Computed values

formula & space group & system & method & remark & result & experiment \\
\hline
As2Se3 & C2/m & +3% uniaxial strain along [100], other dimensions held & HISS & - & calculated lowest direct band-gap energy E$_{dir}$ 1.385 eV & unstrained As2Se3 (phase not stated): smallest direct gap = 2.2 eV (single crystal, optical absorption and photoconduction) \\
strontium zirconium nitride (SrZrN$_2$) & R$\bar{3}$m & - & r²SCAN0 & - & calculated lowest direct band-gap energy E$_{dir}$ 2.633 eV & - \\
B1 aluminum nitride & - & biaxially strained by -3% in the (110) plane, cell otherwise fixed & QSGW & - & calculated lowest direct band-gap energy E$_{dir}$ 9.293 eV & AlN (F-43m): smallest direct gap = 5.93 eV (film, spectroscopic ellipsometry) \\
In2AlGaP2Sb2 & Cm & -1.6% biaxial strain in the (010) plane & revTPSS & - & calculated lowest direct band-gap energy E$_{dir}$ 0.668 eV & - \\
calcium indium sulfide (Ca$_2$In$_2$S$_5$) & P$\bar{3}$m1 & biaxially strained by +1.6% in the (0001) plane, cell otherwise fixed & HSE06+D3 & - & calculated lowest direct band-gap energy E$_{dir}$ 1.569 eV; ΔE vs. the undeformed cell 4.279 meV per atom; average in-plane normal stress (+ tensile, − compressive) 1.718 GPa & - \\
beta-tin monotelluride & - & [110] axis strained uniaxially by +3% & BEEF-vdW & doubtful: the gap is so narrow that the bands may be crossed or inverted & calculated lowest direct band-gap energy E$_{dir}$ 0.226 eV & unstrained SnTe (rock-salt, Fm-3m): band gap = 0.3 eV (0 K, direct) \\
ZnCdGa4O8 & C2/m & +2.4% shear strain between [001] and [010] & HSE & - & calculated lowest direct band-gap energy E$_{dir}$ 2.701 eV & - \\
zinc-blende ZnSe & F-43m & -3% uniaxial strain along [001] & evGW0@PBEsol & - & calculated lowest direct band-gap energy E$_{dir}$ 2.454 eV & unstrained ZnSe (cubic, F-43m): band gap = 2.67 eV (300 K) \\